Computed values

According to GGA-PBEsol, GdPt (Pnma, No. 62) has a cell volume per atom of 21.9 Å^3/atom. Experimentally, it has a volume of 22.25 Å³/atom (diffraction). According to r²SCANh, cubic Laves phase ZrCo2 has a Zr spin moment of 0.53 μ_B and a Co spin moment of 1.60 μ_B. According to AM05, Fe2(SeO3)3 (P63/m, No. 176) (remark: in its own antiferromagnetic order) has a net spin moment of 0.00 μB/atom. At the optB86b-vdW level, CaFeSi2O6 (C2/c) shows a bulk modulus of 122 GPa. Experiment gives it a bulk modulus of 118 GPa (single crystal, single-crystal X-ray P-V data to 9.97 GPa). At the GGA-PBEsol level, Cs2AgBiBr6 double perovskite (remark: the highest of several) shows a longitudinal optical phonon frequency at the Γ point of 176 cm^-1. At the RPBE level, HoAu2 (I4/mmm, No. 139) shows a lattice constant a of 3.773 Å and a lattice parameter c of 9.116 Å. When it is measured, a = 3.677, c = 8.942 Å (diffraction). According to PBE+D3, monoclinic CuO (C2/c) has a Cu spin moment of 0.00 μ_B. As measured, it has an ordered moment of 0.65 μB (for Cu). At the LAK level, MnBr2 (P-3m1, No. 164) shows a cell volume per atom of 28.0 Å^3/atom. At the PBE+D3 level, BaMn2P2 (I4/mmm, No. 139) shows a Mn spin moment of 1.44 μ_B. In experiments on it, the ordered moment is 4.2 μB (ThCr2Si2-type tetragonal, powder, for Mn, neutron diffraction). At the HSEsol level, LiBaF3 (Pm-3m, No. 221) shows a low-frequency dielectric constant of 13.7. As measured, it has a static permittivity of 11.71 (cubic). At the OFR2 level, rock-salt NaF (Fm-3m) (remark: without LO-TO splitting) shows a highest optical phonon frequency at Γ of 264 cm^-1. Experimentally, it has a highest zone-centre phonon of 250.5 cm⁻¹. At the rVV10 level, YbAs (Fm-3m) shows an enthalpy of formation of -1.14 eV per atom. Measurements on it find a formation enthalpy of -61.8 kcal/mol, or -1.34 eV/atom (NaCl structure).